DFT results

* tungsten tetraboride [P6$_{3}$/mmc]: PBE+D3 stiffness matrix element C33 1010 GPa, stiffness matrix element C44 170 GPa, stiffness matrix element C66 225 GPa
* filled skutterudite PrFe$_{4}$P$_{12}$: PBE+U (remark: 4f moments left out) m$_{spin}$(Fe) 1.11 μB
* zero-dimensional perovskite Cs4PbBr6 [R-3c]: DFT (r2SCAN) average volume per atom 44 Å3/atom [observed: volume 42.84 Å³/atom (diffraction)]
* beta-selenium tetrachloride, on the r2SCAN+rVV10 structure: diffusion Monte Carlo energy of cohesion 1.86 eV atom⁻¹
* copper aluminum ditelluride [I$\bar{4}$2d]: optB88-vdW formation energy -0.4 eV atom⁻¹
* CaCuP$_{2}$O$_{7}$ [P2$_{1}$/c]: r2SCAN+U (remark: in its own antiferromagnetic order) net magnetization 0.0 μB per atom
* lithium calcium aluminum fluoride [P$\bar{3}$1c]: vdW-DF3-opt2 lattice parameter along the a axis 5.014 Å, lattice parameter c 9.624 Å [observed: a = 5.008, c = 9.642 Å (diffraction)]
* neodymium ditelluride [P4/nmm]: PBE0 (remark: 4f levels left out) calculated bandgap 0.0 eV [observed: band gap 0.48 eV]
* Fe3Al [Fm-3m]: r2SCAN+D4 lattice parameter along the a axis 5.767 Å [observed: a = 5.792 Å (BiF3 type (D03))]
* 1T-zirconium disulfide: PBE+D3 highest phonon frequency as q → 0 including the nonanalytic term 344 cm⁻¹
* GdPd$_{3}$ [Pm$\bar{3}$m]: DFT (PBE) lattice parameter along the a axis 4.149 Å [observed: a = 4.085 Å (304 K, X-ray diffraction)]
* periclase (magnesium oxide): revPBE+D3 P-wave velocity 9.66 km/s, transverse sound velocity 6.08 km/s, θ$_{D}$ 949 K [observed: longitudinal speed of sound 9.696 km/s (rock salt, 293 K, Hill average of single-crystal constants, resonance), transverse speed of sound 6.04 km/s (isotropic average), Debye temperature 950 K (cubic, single crystal)]
* A15 Nb$_{3}$Pb: r2SCAN0 average volume per atom 19 Å3/atom [observed: volume 18.30 Å³/atom (diffraction)]
* BaCu2GeS4 [P3121], on the r2SCAN structure: CAM-B3LYP calculated bandgap 5.1 eV [observed: band gap 2.47 eV (powder)]
* perovskite terbium scandate: optB88-vdW average volume per atom 12 Å3/atom [observed: volume 12.39 Å³/atom (diffraction)]
* D88 pentatitanium trisilicide: DFT-LDA stiffness matrix element C33 293 GPa, stiffness matrix element C44 102 GPa, stiffness matrix element C66 91.5 GPa [observed: C33 268 GPa (hexagonal Ti5Si3, 298 K), C44 93 GPa (hexagonal Ti5Si3, 298 K), C66 89.3 GPa (single crystal, rectangular parallelepiped resonance)]
* Mg2Pb [Fm-3m]: DFT (r2SCAN) formation energy -0.2 eV atom⁻¹ [observed: formation enthalpy -12.6 kcal/mol]
* cubic tricobalt tetroxide: PBE+D3 (remark: D3 may have made this false) incompressibility 215 GPa [observed: bulk modulus 190.5 GPa (polycrystal, 295 K, resonant ultrasound spectroscopy)]
* hcp thulium [P6$_{3}$/mmc]: LAK P-wave velocity 3.28 km/s, transverse sound velocity 1.98 km/s, θ$_{D}$ 205 K [observed: longitudinal speed of sound 3.009 km/s (293 K), transverse speed of sound 1.77 km/s, Debye temperature 200 K (low-temperature limit)]
* orthorhombic yttrium orthoferrite [Pnma]: r2SCAN+D3 (remark: the highest polar mode's) long-wavelength transverse optical (TO) phonon frequency 551 cm⁻¹
* yttrium lithium fluoride [I4$_{1}$/a]: DFT-LDA (remark: the highest of several in any direction) LO phonon frequency at Γ 605 cm⁻¹
* tetragonal thallium indium diselenide [I4/mcm]: vdW-DF-cx stiffness matrix element C33 79.8 GPa, stiffness matrix element C44 14.8 GPa, stiffness matrix element C66 13.3 GPa [observed: C33 83.54 GPa (single crystal, ultrasonic pulse-echo overlap), C44 11.88 GPa (single crystal, ultrasonic pulse-echo overlap), C66 11.24 GPa (single crystal, ultrasonic pulse-echo overlap)]
* scheelite-type hafnium germanate: BLYP incompressibility 195 GPa [observed: bulk modulus 242 GPa (high-pressure angle-dispersive powder X-ray diffraction)]
* vacancy-ordered double perovskite cesium hexabromostannate: revPBE+D3 formation energy -1.3 eV atom⁻¹